DFT results

MACE-MPA-0 (machine-learned potential) gives the Rh-Pt-Cu-Al compound RhPtCu2Al8 (C222, #21) (remark: without LO-TO splitting) an ω_max(Γ) of 334 cm⁻¹.
MACE-MPA-0 (machine-learned potential) predicts that Hf2ZrC2N (P-3m1) (remark: without LO-TO splitting) has an ω_max(Γ) of 579 cm⁻¹.
PBEsol gives rubidium chloride (Fm-3m, #225) (in the CsCl lattice) (remark: without LO-TO splitting) an ω_max(Γ) of 68 cm⁻¹. Experimentally, unstrained RbCl (NaCl structure, Fm-3m) has a zone-centre TO phonon of 124 cm⁻¹ (80 K, inelastic neutron scattering).
LDA predicts that a freestanding sheet of ordered GaSe0.5S0.5 (remark: without LO-TO splitting) has an ω_max(Γ) of 346 cm⁻¹.
PET-OMat-S (machine-learned potential) predicts that aluminum gallium nitride (AlGa2N3) (Imm2, #44) (remark: without LO-TO splitting) has an ω_max(Γ) of 687 cm⁻¹.
MACE-MPA-0+D3(BJ) (machine-learned potential) gives tetragonal STO (-1% biaxial strain parallel to (001)) (remark: without LO-TO splitting) an ω_max(Γ) of 837 cm⁻¹. In experiments on unstrained SrTiO3 (cubic perovskite, Pm-3m), the highest zone-centre phonon is 546.1 cm⁻¹ (single crystal, 300 K, FTIR reflectivity).
MACE-MPA-0 (machine-learned potential) predicts that BAlP2 (P-4m2, #115) (remark: without LO-TO splitting) has an ω_max(Γ) of 455 cm⁻¹.
PET-OMat-S (machine-learned potential) gives zinc nickel cadmium fluoride (ZnNiCd2F8) (Immm, #71) (remark: without LO-TO splitting) an ω_max(Γ) of 469 cm⁻¹.
PBEsol gives a freestanding sheet of CoBrCl (biaxially strained in plane by +1.5%) (remark: without LO-TO splitting) an ω_max(Γ) of 240 cm⁻¹.
PBEsol predicts that the In-Sn compound InSn (P6_3/mmc, #194) (remark: without LO-TO splitting) has an ω_max(Γ) of 126 cm⁻¹.
PBEsol gives monoclinic sodium hydroxide (+2.25% biaxial (010) strain at constant perpendicular cell length) (remark: without LO-TO splitting) an ω_max(Γ) of 3675 cm⁻¹.
GFN1-xTB (tight binding) predicts that rock-salt TiN (Fm-3m) (-0.75% biaxial strain in the (110) plane) (remark: without LO-TO splitting) has an ω_max(Γ) of 302 cm⁻¹.
PBEsol predicts that tin(II) sulfide (Pnma, #62) (under uniaxial strain of -1% in the [001] direction) (remark: without LO-TO splitting) has an ω_max(Γ) of 275 cm⁻¹.
r2SCAN predicts that rock-salt lanthanum arsenide (Fm-3m, #225) (at p = 2 GPa) (remark: without LO-TO splitting) has an ω_max(Γ) of 129 cm⁻¹.
PET-OMat-S (machine-learned potential) gives InGa5P6 (P3m1) (remark: without LO-TO splitting) an ω_max(Γ) of 373 cm⁻¹.
r2SCAN+rVV10 predicts that rock-salt SnP (Fm-3m) (remark: without LO-TO splitting) has an ω_max(Γ) of 132 cm⁻¹.
PBEsol gives ordered SnZr0.5Ti0.5O3 (P4/mmm, #123) (in the Pb2ZrTiO6 lattice) (remark: without LO-TO splitting) an ω_max(Γ) of 742 cm⁻¹.
RPBE gives RbS4I (F-43m, #216) (remark: without LO-TO splitting) an ω_max(Γ) of 241 cm⁻¹.
MACE-MPA-0+D3(BJ) (machine-learned potential) gives Zr3S2Se4 (C2/m) (remark: without LO-TO splitting) an ω_max(Γ) of 293 cm⁻¹.
LDA predicts that WZ aluminum arsenide (remark: without LO-TO splitting) has an ω_max(Γ) of 364 cm⁻¹. In experiments on AlAs (zinc blende, F-43m), the highest zone-centre phonon is 363 cm⁻¹ (Raman).
GFN1-xTB (tight binding) predicts that rhombohedral graphite (carbon) (+1.5% biaxial (0001) strain at constant perpendicular cell length) (remark: without LO-TO splitting) has an ω_max(Γ) of 1406 cm⁻¹. When unstrained C (diamond, Fd-3m) is measured, the highest zone-centre phonon is 1332.3 cm⁻¹ (triply degenerate, only first-order mode, Raman).
r2SCAN gives HgCd2STe2 (P3m1) (remark: without LO-TO splitting) an ω_max(Γ) of 259 cm⁻¹.
vdW-DF2 gives lithium indium oxide (P4/mmm, #123) (at p = 20 GPa) (remark: without LO-TO splitting) an ω_max(Γ) of 715 cm⁻¹.
MACE-MPA-0 (machine-learned potential) gives YSb5O12 (R-3m, #166) (remark: without LO-TO splitting) an ω_max(Γ) of 759 cm⁻¹.
PBEsol predicts that cesium platinum hydride (Cs2PtH6) (Fm-3m, #225) (remark: without LO-TO splitting) has an ω_max(Γ) of 2102 cm⁻¹.
PET-OMAD-S (machine-learned potential) gives lutetium pyrosilicate (C2/m, #12) (in the In2Si2O7 lattice) (remark: without LO-TO splitting) an ω_max(Γ) of 1107 cm⁻¹.
MACE-MPA-0 (machine-learned potential) gives ordered Hf1.5Ti1.5C2 (P3m1, #156) (remark: without LO-TO splitting) an ω_max(Γ) of 603 cm⁻¹.
GFN1-xTB (tight binding) predicts that In3PAs2 (I-4m2, #119) (remark: without LO-TO splitting) has an ω_max(Γ) of 331 cm⁻¹.
PBE predicts that B2S2Te (I41md) (at 3 GPa) (remark: without LO-TO splitting) has an ω_max(Γ) of 776 cm⁻¹.
PET-OMat-S (machine-learned potential) gives ordered In0.25Ga0.5Al0.25Sb (Cm, #8) (remark: without LO-TO splitting) an ω_max(Γ) of 298 cm⁻¹.
PW91 predicts that a freestanding sheet of molybdenum disulphide (ε = +3% along the shortest lattice translation, zero transverse strain) (remark: without LO-TO splitting) has an ω_max(Γ) of 449 cm⁻¹.
MACE-MPA-0 (machine-learned potential) predicts that HfV3O8 (P-4m2) (remark: without LO-TO splitting) has an ω_max(Γ) of 641 cm⁻¹.